{"formula": "PdCo7Si4", "sg": "Pmm2", "xc": "PBEsol", "V/N [Å^3/atom]": 10.9}
{"formula": "ZrTe5", "case": "sheet, +1.6% biaxial strain in its plane", "xc": "r2SCAN", "calculated E_gap [eV]": 0.00}
{"formula": "In2PAs", "sg": "P3m1", "case": "P3m1 order with 33% unlike pairs", "xc": "r2SCAN+rVV10", "remark": "doubtful: it includes the strain energy of another functional's geometry", "formation energy [eV per atom]": -0.34}
{"formula": "AgSbOS", "sg": "P3m1", "xc": "PBEsol", "D_calc [g/cm3]": 5.822, "avg. NN distance r_NN [angstrom]": 2.345, "lattice constant a [angstrom]": 3.960, "lattice parameter c [angstrom]": 5.832, "Sb-site bond length averaged over the 4 nearest neighbours [angstrom]": 2.319}
{"formula": "Ta4NbC5", "sg": "R-3m", "xc": "PET-OMat-S (machine-learned potential)", "V/N [Å^3/atom]": 11.3}
{"formula": "In3ScO6", "sg": "R3", "case": "+1.5% shear strain between [1-100] and [11-20]", "xc": "PBE", "calculated E_gap [eV]": 2.04}
{"formula": "manganese orthotellurate (Mn3TeO6)", "sg": "R-3", "case": "uniaxial [11-20] strain of +1%, laterally clamped", "xc": "MACE-MPA-0 (machine-learned potential)", "E_strained − E_unstrained [meV/atom]": 0.806, "tension-positive uniaxial stress [GPa]": 2.000}
{"formula": "ordered InAs0.5Sb0.5", "sg": "R-3m", "xc": "PBEsol", "DOS within ~0.2 eV of E_F [states/eV per atom]": 0.544, "Fermi-surface average of v_F [10⁵ m/s]": 7.947}
{"formula": "SnBi2Se4", "case": "ultrathin sheet", "xc": "PBEsol", "remark": "doubtful", "ionization energy [eV]": 5.19}
{"formula": "NaCrSe2", "sg": "R-3m", "case": "strained +4.5% in shear between [0001] and [1-100]", "xc": "SCAN", "maximum spin magnetic moment on a single atom [μB]": 3.068, "measured": "unstrained NaCrSe2 (R-3m): ordered moment = 2.36 μB (for Cr, powder neutron diffraction)"}
{"formula": "K3CrF7", "sg": "P4/mbm", "case": "FM", "xc": "PBEsol", "remark": "doubtful: it includes the strain energy of another functional's geometry", "formation energy [eV per atom]": -2.71}
{"formula": "CaCu2O4", "sg": "I4_1/a", "case": "(001) in-plane biaxial strain of -4.5%", "xc": "r2SCAN", "lattice constant a [angstrom]": 5.460, "lattice parameter c [angstrom]": 9.650, "D_calc [g/cm3]": 5.338, "avg. NN distance r_NN [angstrom]": 1.897, "d_min(Ca–first shell) [angstrom]": 2.361, "longest Ca–neighbour distance in the first coordination sphere [angstrom]": 2.396}
{"formula": "KIr4O8", "sg": "I4/m", "case": "(001) in-plane biaxial strain of -2%", "xc": "PBE", "lattice constant a [angstrom]": 9.880, "lattice parameter c [angstrom]": 3.238, "D_calc [g/cm3]": 9.834, "avg. NN distance r_NN [angstrom]": 2.061, "d_min(Ir–first shell) [angstrom]": 1.955, "longest Ir–neighbour distance in the first coordination sphere [angstrom]": 2.080, "measured": "unstrained KIr4O8 (I4/m): a = 10.049, c = 3.15 Å (110 K, diffraction)"}
{"formula": "C15 NaAu2", "case": "2.5 GPa", "xc": "PBE", "bulk modulus [GPa]": 86}
{"formula": "LaLuSc2O6", "sg": "Pm", "xc": "PBEsol", "remark": "doubtful", "directional harmonic mean hole mass ⟨1/m_h*⟩⁻¹ [mₑ]": 1.267}
{"formula": "molybdenum disulfide (MoS2)", "case": "ultrathin sheet, uniaxially strained by +3% along a shortest lattice vector", "xc": "GFN1-xTB (tight binding)", "remark": "without LO-TO splitting", "highest optical phonon frequency at Γ [cm^-1]": 403}